DFT results

Calculations on Li2HgI4 in I-4 with MS2 (remark: doubtful: it includes the strain energy of another functional's geometry) yield a formation energy of -0.99 eV per atom.
Calculations on anhydrous calcium sulfate in Pmn2<sub>1</sub> with SevenNet-0 (machine-learned potential) yield a volume of 13.7 Å³ per atom. Measurements on CaSO4 (Cmcm) find a volume of 12.76 Å³/atom (diffraction).
Calculations on a sheet of molybdenum(VI) sulfide (+0.75% uniaxial strain along the shortest lattice vector) with hybrid DFT (HSE06) (remark: doubtful: the cells may differ in a second way, such as a distortion that only some of them made, so their differences needn't come from the stated change) yield a theoretical band gap of 1.97 eV.
With revPBE, we obtain for W2S3Se in P-6m2 (P-6m2 order with 15% unlike pairs) a theoretical band gap of 1.02 eV.